| crystal | space group | experimental value | theory | cell volume per atom [Å^3/atom] |
|---|---|---|---|---|
| Sr3CuAg2As3 | R32, #155 | - | PET-OMat-S (machine-learned potential) | 25.0 |
| ScCuS2 | R-3m, #166 | ScCuS2 (P3m1): volume 18.40 Å³/atom (diffraction) | HISS | 21.9 |
| Sr2YNbO6 | C2/m | Sr2YNbO6 (P21/c): volume 14.05 Å³/atom (293 K, diffraction) | GGA-PBEsol | 13.9 |